Calculated properties

crystal; symmetry; case; experiment; theory; remark; result
AgO6ScZr2; No. 121; -; -; PET-OMat-S (machine-learned potential); -; min. optical phonon freq. at Γ (imag. as negative) -227.2 cm-1
BiS3Sb; -; free-standing 2D crystal; -; MACE-MPA-0 (machine-learned potential); without LO-TO splitting; highest Γ-point phonon frequency 307 cm-1
CNb3P2; No. 155; -; -; PBEsol; -; min. optical phonon freq. at Γ (imag. as negative) 160.0 cm-1
Co2GaAl; P4/mmm; +2% uniaxial strain along [110]; -; PET-OMat-S (machine-learned potential); -; "energy relative to the unstrained structure 3.224 meV per atom; uniaxial normal stress (compression negative) 4.455 GPa"
MoS2 (molybdenum disulfide); -; free-standing 2D crystal, biaxially strained in plane by -1.2%; -; r2SCAN; -; "direction-averaged hole mass m_h (harmonic mean) 0.557 m₀; energy relative to the unstrained structure 5.107 meV per atom; average in-plane stress (tensile positive) -2.223 N/m"
CaClF; No. 216; cell parameters taken from PbFCl; -; LDA; -; "average nearest-neighbor distance 2.773 Å; mean Ca-site bond distance (CN = 8) 2.773 Å"
Nb2Ru5Ta2Ti; No. 123; -1.5% (001) biaxial strain; -; PET-MAD-S 1.6 (machine-learned potential); -; "energy relative to the unstrained structure 2.145 meV per atom; mean in-plane stress σ_∥ (positive = tensile) -1.250 GPa"
O5WZr; No. 6; -; -; PBEsol; -; "cell parameter a 3.882 Å; unit cell dimension b 3.780 Å; c 6.557 Å; ρ 6.189 g/cm^3; average nearest-neighbor distance 1.889 Å; conventional unit cell angle β 98.08 deg"
Al2As2GaP; No. 156; -3.6% (0001) biaxial strain; -; PET-MAD-S 1.6 (machine-learned potential); -; "energy relative to the unstrained structure 31.40 meV per atom; mean in-plane stress σ_∥ (positive = tensile) -6.717 GPa"
CdHgBe2Se4; P3m1; on the lattice of CdHgBe2S4; -; HSE06+D3(BJ); -; computed E_gap 1.9 eV
Sr6CN2S; P4/mmm; -; -; PBEsol; -; min. optical phonon freq. at Γ (imag. as negative) -182.6 cm-1
C12EuNd; No. 225; -; -; PBE+U; -; ΔE_f 2.0 eV/atom
HfN2V; No. 187; -; -; PBE; -; "cell parameter a 2.969 Å; c 5.361 Å; ρ 10.45 g/cm^3; average nearest-neighbor distance 2.147 Å"
ordered W0.5Mo0.5PAs; No. 8; -1% uniaxial deformation along [001]; -; PBEsol; -; "density of electronic states g(E) within roughly 0.2 eV on either side of the Fermi level 0.185 states/eV per atom; energy relative to the unstrained structure 1.132 meV per atom; uniaxial normal stress (compression negative) -2.302 GPa"
Ge6Hf4Ni7; No. 229; -; -; PBE; doubtful; density of electronic states g(E) within roughly 0.4 eV on either side of the Fermi level 0.743 states/eV per atom
cubic double perovskite Ba2CaO6Os; -; -; -; WC; not the ground state; magnetization M 0.2 μ_B/atom
Co6Fe5NiPt2; No. 99; -; -; PBE; doubtful: it includes the strain energy of another functional's geometry; ΔE_f -0.1 eV/atom
CaAgAs; P-62m; -; -; PBE; without LO-TO splitting; highest Γ-point phonon frequency 226 cm-1
Pt3Si8Ta5; No. 6; -; -; r²SCAN+rVV10; -; computed E_gap 0.0 eV
double perovskite strontium nickel molybdate; No. 87; +2% uniaxial deformation along [100]; -; r2SCAN; doubtful; direction-averaged hole mass m_h (harmonic mean) 0.681 m₀
27R-silicon carbide; -; -1.5% uniaxial deformation along [1-100]; -; PBE; -; mean transverse strain ε_trans 0.220 %
ZrPdSn; F-43m; -0.75% biaxial strain in the (111) plane; unstrained ZrPdSn (F-43m): volume 21.05 Å³/atom (diffraction); PBE; -; cell volume per atom 22 Å3/atom
LaGdO3 (lanthanum gadolinium oxide); No. 156; -; -; PBEsol; -; "direction-averaged hole mass m_h (harmonic mean) 1.248 m₀; largest local magnetic moment (spin contribution) 6.779 Bohr magnetons"
La4O4S3Te; No. 8; +0.5% (100) biaxial strain; -; PBE; -; cell volume per atom 21 Å3/atom
H3KNb; No. 221; (111) plane strained biaxially by +2%, remaining dimensions unchanged; -; PBEsol; without LO-TO splitting; highest Γ-point phonon frequency 1327 cm-1
Cd2InO6V; No. 12; +1% uniaxial deformation along [001]; -; PBEsol; -; "d_max from In to its first coordination shell 2.193 Å; mean transverse strain ε_trans -0.361 %"
SeTeW; No. 156; -; -; PBE+D3(BJ); -; "ρ 9.717 g/cm^3; average nearest-neighbor distance 2.615 Å; cell parameter a 3.388 Å; c 26.85 Å; mean W-site bond distance (CN = 6) 2.629 Å"
D019 GaMn3; No. 194; cell parameters taken from Mn3Sn; -; PBE; -; "average nearest-neighbor distance 2.668 Å; mean Ga-site bond distance (CN = 12) 2.698 Å"
ordered Ga0.75Al0.25N; No. 8; under uniaxial strain of +3% in the [001] direction, other dimensions fixed; -; PBEsol; -; "direction-averaged hole mass m_h (harmonic mean) 0.461 m₀; energy relative to the unstrained structure 10.47 meV per atom; uniaxial normal stress (compression negative) 10.06 GPa"
Ba2ClP; No. 166; +3% uniaxial deformation along [1-100]; -; GLLB-SC; -; computed smallest direct gap 2.482 eV
HfN3Ti2; No. 164; -; -; r2SCAN; -; ΔE_f -2.0 eV/atom
sulvanite copper niobium sulfide; No. 215; -1% uniaxial deformation along [001]; -; r2SCAN; -; "energy relative to the unstrained structure 0.796 meV per atom; uniaxial normal stress (compression negative) -0.972 GPa"